Simulation summary

| formula | symmetry | case | functional | remark | result | measured |
|---|---|---|---|---|---|---|
| hexagonal AlBNP | No. 187 | - | PET-MAD-S 1.6+D3(BJ) (machine-learned potential) | - | V/N 14 Å^3/atom | - |
| PtMoSi | P-62m | at 3 GPa | SevenNet-l3i5 (machine-learned potential) | - | V/N 15 Å^3/atom | - |
| hexagonal Sn₂AgAuLi₂ | No. 187 | under biaxial strain of -2% in the (0001) plane | DFT (LDA) | - | near-Fermi-level density of states (DOS, window half-width ≈ 0.2 eV) 0.258 states/eV per atom; total energy per atom referenced to zero strain 11.00 meV atom⁻¹; direction-averaged in-plane stress σ_ip (positive for tension) -4.956 GPa | - |
| Hg6SSe4Te | P3m1 | - | Stillinger-Weber (force field) | - | V/N 28 Å^3/atom | - |
| CuPt-type GaInAs₂ | - | - | DFT-r2SCAN | - | V/N 26 Å^3/atom | - |
| trigonal HfSc₂MgO₆ | No. 164 | - | DFT-r2SCAN | - | D_calc 5.309 g cm⁻³; average nearest-neighbor distance 2.028 angstrom; unit-cell parameter a 3.435 angstrom; c-axis length 11.90 angstrom; average Sc-site bond length (first coordination sphere) 1.889 angstrom | - |
| ZrTiMo2Si4 | Pmm2 | - | DFT (LDA) | - | near-Fermi-level density of states (DOS, window half-width ≈ 0.2 eV) 0.648 states/eV per atom | - |
| tetragonal Cu₂MgO₄ | No. 88 | - | DFT-PBE | - | enthalpy of formation -1.1 eV/atom | - |
| rhombohedral Bi2Se3 | R-3m | at 6 GPa | GFN1-xTB (tight binding) | without LO-TO splitting | ω_max(Γ) 221 1/cm | Bi2Se3 (R-3m) at ambient pressure: highest zone-centre phonon 177.7 cm⁻¹ (4 K, Raman scattering) |
| L12 NbCo3 | Pm-3m | - | rSCAN | - | near-Fermi-level density of states (DOS, window half-width ≈ 0.2 eV) 0.728 states/eV per atom; mean Fermi velocity ⟨v_F⟩ 3.144 10⁵ m/s | - |
| cubic PbTiSr₂O₆ | No. 225 | - | DFT-PBE | - | arithmetic mean of the Voigt and Reuss shear moduli 67.79 GPa; modulus of elasticity (Hill average) 174.8 GPa; C11 255.0 GPa; C12 79.52 GPa; C44 56.99 GPa | - |
| rock-salt silicon carbide | - | - | DFT (LDA) | - | near-Fermi-level density of states (DOS, window half-width ≈ 0.2 eV) 0.141 states/eV per atom | - |
| Ga2PAs | P3m1 | +1.5% shear strain between [11-20] and [1-100] | PET-OMat-S+D3(BJ) (machine-learned potential) | without LO-TO splitting | ω_max(Γ) 347 1/cm | - |
| InAlO3 | - | sheet, on the lattice of GaAlO3 | DFT-PBE | doubtful | IP 8.5 eV | - |
| novgorodovaite (CaCH₂O₃Cl) | - | under biaxial strain of -1% in the (001) plane | DFT-PBEsol | - | total energy per atom referenced to zero strain 1.297 meV atom⁻¹; direction-averaged in-plane stress σ_ip (positive for tension) -1.530 GPa | - |
| NbMo2 | P-3m1 | +3.6% biaxial strain in the (0001) plane | PET-OMAD-S (machine-learned potential) | - | total energy per atom referenced to zero strain 33.08 meV atom⁻¹; direction-averaged in-plane stress σ_ip (positive for tension) 9.603 GPa | - |
| lonsdaleite silicon | - | under uniaxial strain of +1% in the [1-100] direction, other dimensions fixed | DFT (LDA) | without LO-TO splitting | ω_max(Γ) 511 1/cm | unstrained Si (4-layer polytype, P63/mmc): highest zone-centre phonon 516 cm⁻¹ (powder, Raman at room temperature) |
| Mo4HgPb | C2/m | at 12 GPa | DFT-PBEsol | - | D(E_F) 0.686 states/eV per atom | - |
| CaPbZr2O6 | Pmm2 | - | WC | doubtful | electron band mass 0.90 m_e | - |
| trigonal lanthanum yttrium oxide | No. 156 | under uniaxial strain of +2.4% in the [1-100] direction, other dimensions fixed | LAK | - | calculated band gap E_g 4.5 eV | - |
| VSSe | - | sheet, on the lattice of MoSSe | revPBE | doubtful | electron affinity (EA) 5.2 eV | - |
| InScN2 | P3m1 | at 12 GPa | GW (G0W0@PBE) | - | calculated minimum direct band gap 1.693 eV | - |
| tetragonal ZnCoSn₂S₄ | No. 123 | - | DFT-PBEsol | doubtful | largest local spin magnetic moment μ_spin 1.342 μB | - |
| hexagonal GeZnSSe | No. 187 | - | DFT (LDA) | doubtful: it includes the strain energy of another functional's geometry | enthalpy of formation -0.2 eV/atom | - |